First-principles data

| Formula | Space group | Case | Theory | Remark | Result | experimental value |
|---|---|---|---|---|---|---|
| Co3NiSe4S4 | C2/m, no. 12 | - | rVV10 | - | volume per atom 17 Å³ per atom | - |
| InAlS2Se | Cmc21, no. 36 | - | rev-vdW-DF2 | - | electron effective mass m* 0.21 mₑ | - |
| W3N (tungsten nitride) | P6322, no. 182 | at 12 GPa | vdW-DF-cx | - | density of states N(E) averaged over approximately E_F ± 0.2 eV 0.524 states/eV per atom | - |
| As2STe2 | R-3m, no. 166 | - | LDA (VWN) | - | theoretical minimum vertical band gap 0.585 eV | - |
| HfIr6Ge6 | P6/mmm | - | PBEsol | without LO-TO splitting | highest phonon wavenumber at q = 0 (without LO–TO splitting) 310 cm⁻¹ | - |
| Ni7PtSn8 | P-3m1 | - | r2SCAN | - | bulk modulus 128 GPa | - |
| MgCu2SiS2Se2 | C2 | - | PET-MAD-S 1.6 (machine-learned potential) | - | bulk modulus 69 GPa | - |
| Hg2MgZnSe4 (mercury magnesium zinc selenide) | Ama2, no. 40 | - | PBEsol | - | E_f -0.6 eV per atom | - |
| SnPb2STe2 | Imm2, no. 44 | - | PET-MAD-S 1.6 (machine-learned potential) | - | E_f -0.5 eV per atom | - |
| C4H6N2O4 | P-1 | at 1 GPa | PBE0 | - | theoretical minimum vertical band gap 5.545 eV | - |
| GeSb2Se2Te2 | R-3m | at 1 GPa | r2SCAN | - | density of states N(E) averaged over approximately E_F ± 0.2 eV 0.447 states/eV per atom | - |
| Ni8B3C | P422, no. 89 | +1.2% equibiaxial strain in (110) | r2SCAN | - | perpendicular strain ε_⊥ along the (110) normal -0.959 % | - |
| Ta5Pd2 | I4/mmm | +3.6% uniaxial strain along [100] | MS1 | - | density of states N(E) averaged over approximately E_F ± 0.2 eV 0.874 states/eV per atom | - |
| LiAlSiGeO6 | P2, no. 3 | -0.5% equibiaxial strain in (010) | PBEsol | - | volume per atom 14 Å³ per atom | - |
| Cd4ZnS5 (cadmium zinc sulfide) | I-4m2, no. 119 | - | r2SCAN | - | volume per atom 24 Å³ per atom | - |
| Cr2NbWN4 | P3m1 | - | HSE06 | - | density of states N(E) averaged over approximately E_F ± 0.2 eV 0.215 states/eV per atom | - |
| intermetallic Zr2Ti2Au | Cmmm, no. 65 | - | PBEsol | - | density of states N(E) averaged over approximately E_F ± 0.2 eV 1.070 states/eV per atom; G_Hill 43.38 GPa; E_VRH 116.0 GPa; Poisson's ratio (Voigt–Reuss–Hill average) 0.337; v_L (polycrystal) 4.588 km s⁻¹; transverse acoustic velocity v_T in polycrystalline form 2.275 km s⁻¹ | - |
| carbon disulfide | Cmce, no. 64 | - | RPA@r2SCAN | - | E_f 0.2 eV per atom | - |
| Cu2CdGeTe4 | I-4 | -4.5% biaxial strain in the (001) plane, other dimensions held | SevenNet-l3i5 (machine-learned potential) | - | energy difference ΔE with respect to the unstrained lattice 40.72 meV atom⁻¹; mean in-plane stress (negative in compression) -5.487 GPa | - |
| SnGe4SeTe4 | I4/mmm, no. 139 | - | TASK | doubtful: the gap is so narrow that the bands may be crossed or inverted | theoretical minimum vertical band gap 0.134 eV | - |
| LaLuO3 | Pnma | - | HSE06 | - | theoretical minimum vertical band gap 6.399 eV | optical gap = 5.6 eV (at an unstated temperature, on a single crystal) |
| intermetallic MnPd | P4/mmm, no. 123 | +3% biaxial strain in (001), no Poisson relaxation | EV93 | not the ground state | total magnetic moment per atom 2.2 Bohr magnetons per atom | - |
| SrIn | P63/mmc | - | HSE12s | - | theoretical band gap E_g 0.0 eV | - |
| Mg4SiGe3P2As6 | P1, no. 1 | [001] axis strained uniaxially by -0.75% | PET-OMat-S (machine-learned potential) | - | volume per atom 24 Å³ per atom | - |